DFT results

Calculations on Li2Ti3Pt2AuAl3 (Imm2) with hybrid DFT (HSE06) yield a net magnetic moment μ of 0.00 μB/atom.

Calculations on Hf3TiPt4Sn4 (P-43m) with DFT (r2SCAN) yield an average volume per atom of 20.9 Å^3/atom.

Calculations on ferric niobate (FeNbO4) (P2_12_12_1) with r2SCAN+U yield a net magnetic moment μ of 0.00 μB/atom.

With DFT-PBEsol, we obtain for Na2PdS2 (Cmc2_1) a formation energy from the elements of -0.86 eV/atom.

With DFT (r2SCAN), we obtain for CoNi3Be4 (Im-3m) a r2SCAN electron-phonon resistivity at 300 K in the lowest-resistivity direction of 3.67 μΩ·cm, a r2SCAN electrical resistivity anisotropy ratio (max/min) of 1.00, a phonon-limited resistivity at 77 K from the Ziman formula (r2SCAN) of 0.24 μΩ·cm, a phonon-limited (1/ρ)(dρ/dT) at T = 300 K of 0.457 % per K, a Drude relaxation time at 300 K (r2SCAN) of 50.0 fs and a r2SCAN plasma frequency of 5.17 eV.

Calculations on Mg2PbAs2 (P6_3/mmc) with Boltzmann equation in r2SCAN+rVV10 yield a Wigner coherence term as a fraction of the total lattice thermal conductivity at 300 K (r2SCAN, Boltzmann transport) of 13.00 %, a max-to-min anisotropy ratio of the phonon thermal conductivity at 300 K from r²SCAN BTE calculations of 1.15, a lowest directional κL at 300 K (r2SCAN, phonon BTE) of 0.86 W/m-K, a r2SCAN BTE mode-averaged phonon linewidth normalized by frequency at 300 K of 4.90 % and an average κ_lat (r2SCAN+vdW, 300 K) of 0.91 W/m-K.

Calculations on RbBa3Ca12Nb16O48 (Pmmm) with DFT (r2SCAN) yield a minimum principal-axis plasma energy ħω_p,min of 4.10 eV, a principal plasma energy ratio ħω_p,mid/ħω_p,max of 0.99, a solar-weighted absorptance of a planar surface of 41 %, a visible light transmittance of a film 10 nm thick of 98 %, a −ε′/ε″ (633 nm) of 1.99 and a reflectivity at 633 nm of 63 %.

Calculations on Mg2Zn2N2IBr (Pbca) with hybrid DFT (HSE06) yield a computed minimum direct energy gap of 3.50 eV.

With Boltzmann equation in r2SCAN+U, we obtain for Sr3PbCu8O8 (P-1) (temperature: 300) a mean phonon Γ/ω at 300 K (r2SCAN+U BTE) of 8.18 %.

Calculations on HfNb4Mo (Pmma) with DFT (r2SCAN) yield a bulk modulus B0 of 168 GPa.

Measurements on B2O3 (P3121) find a volume of 9.05 Å³/atom (diffraction). Calculations on α-diboron trioxide with DFT (r2SCAN) yield an average volume per atom of 9.1 Å^3/atom.

With r2SCAN, from the optical spectrum, we obtain for K2GeH2 (P-1) a Drude plasma frequency of 2.10 eV.

Experimentally, Sc2Te3 (phase not stated) has a density of 5.29 g/cm³. Calculations on scandium sesquitelluride (Sc2Te3) (Fddd) with hybrid DFT (HSE06) yield a computed minimum direct energy gap of 0.69 eV, a ρ_calc of 5.21 g/cc and a formation energy ΔEcp relative to the most competing phases of -64 meV per atom.

Calculations on Ba2AgScO4 (P4/mmm) with PBEsol, with HSE06's band energies yield a weighted electron mobility μ(m*_DOS/me)^(3/2) of 38 cm²/Vs and a mobility of electrons parallel to the crystallographic c axis of 6 cm²/Vs.

Calculations on Sc2TcBe (Fm-3m) with DFT (r2SCAN) yield a net magnetic moment μ of 0.00 μB/atom.

With HSE06 with spin-orbit coupling where it matters, over all directions, we obtain for chalcopyrite zinc tin nitride an electron effective mass of 0.12 mₑ.

With DFT (r2SCAN), we obtain for MgSn3Sb3As (P4mm) a ρ_calc of 5.96 g/cc, a formation energy ΔEcp relative to the most competing phases of 146 meV per atom, a cohesive energy Ec of 2.79 eV/atom and a density of states at the Fermi level of 0.40 per eV per atom.

Calculations on SrSc2S4 (Pnma) with r2SCAN+rVV10 yield a computed Kane energy EP of the lowest direct interband transition of 0.00 eV.

With phonons alone in r2SCAN, at 300 K, we obtain for thorium tetraboride (ThB4) (P4/mbm) an electron λ_mfp (300 K, r2SCAN) of 16.1 nm.

Calculations on CaMnAlF7(011) (P2/m) with r2SCAN+U (remark: may be polar) yield a specific surface energy of 0.71 J m⁻².

With hybrid DFT (HSE06), we obtain for Ti3Po2O10 (Pbcn) an ε_inf of 6.34, a lowest optical phonon frequency at Γ of 29 cm^-1 and a frequency of the highest optical mode at the Γ point (LO–TO splitting included) of 874 cm^-1.

With DFT (r2SCAN), we obtain for CaAl3(11-20) (R-3m) a workfunction of 4.00 eV.

With DFT (r2SCAN), we obtain for ZnAl2SiN4 (Pmc21) a net magnetic moment μ of 0.00 μB/atom.

Calculations on Cu11CoIn4S16 (P-4) with r2SCAN+rVV10 yield a ρ_calc of 4.74 g/cc, a formation energy ΔEcp relative to the most competing phases of 17 meV per atom, a cohesive energy Ec of 3.92 eV/atom and a density of states at the Fermi level of 0.61 per eV per atom.

With r2SCAN's bands fitted to HSE06's (with spin-orbit coupling), we obtain for VCoSi (F-43m) (temperature: 300, bands: hse06, carriers: holes, doping: 19) a band-gap energy of the bands employed, from HSE06 with spin-orbit coupling (SOC) of 1.50 eV.

With DFT (r2SCAN), we obtain for Ni2Cu5Be (P4/mmm) an average volume per atom of 10.6 Å^3/atom.

Calculations on Ca3Al2Ge2 (Immm) with DFT (r2SCAN) yield a shear modulus of 38 GPa and a Young's modulus of elasticity of 91 GPa.

Calculations on NaNbO2F2 (P2_1) with r2SCANh yield an average volume per atom of 13.1 Å^3/atom.

With DFT (r2SCAN), we obtain for Fe3Co2Ir3 (R-3m) a net magnetic moment μ of 2.07 μB/atom.

Calculations on AlVO4 (I41md) with DFT (r2SCAN) yield an average volume per atom of 9.3 Å^3/atom.

Calculations on Ag2HgGeS4 (I-42m) (temperature: 900, bands: hse06, carriers: holes, doping: 19) with strained cells' stresses (r2SCAN) yield a longitudinal modulus CL as entered in AMSET of 82 GPa.

With r2SCAN+rVV10, we obtain for Cu3Se4 (Amm2) a net magnetic moment μ of 0.00 μB/atom.